DFT results

compound, symmetry, case, method, V/N [Å3/atom], expt.
rhombohedral BiNi2Br, "R-3m, No. 166", at a pressure of 2 GPa, GGA-PBE, 18.5, -
scheelite-type KO4I, -, -, GGA-PBE, 18.9, volume 17.49 Å³/atom (diffraction)
trigonal Mo3Ti2NbN6, "P3m1, No. 156", at a pressure of 2.5 GPa, r2SCAN meta-GGA, 9.9, -
cubic V2HfO7, "Pa-3, No. 205", "biaxial ε∥ = +0.8%, (111) plane", GGA-PBEsol, 17.6, unstrained V2HfO7 (Pa-3): volume 16.77 Å³/atom (diffraction)